First-principles data

M-YNbO4, substitutional Te on the Nb site (TeNb), sublattice concentration 1/8 by DFT-r2SCAN => calculated widest gap near the Fermi level 1.858 eV, calculated gap between filled and empty levels 0.736 eV [experimental value: undoped YNbO4 (monoclinic fergusonite, C2/c): band gap 4.55 eV (powder, UV-vis diffuse reflectance)]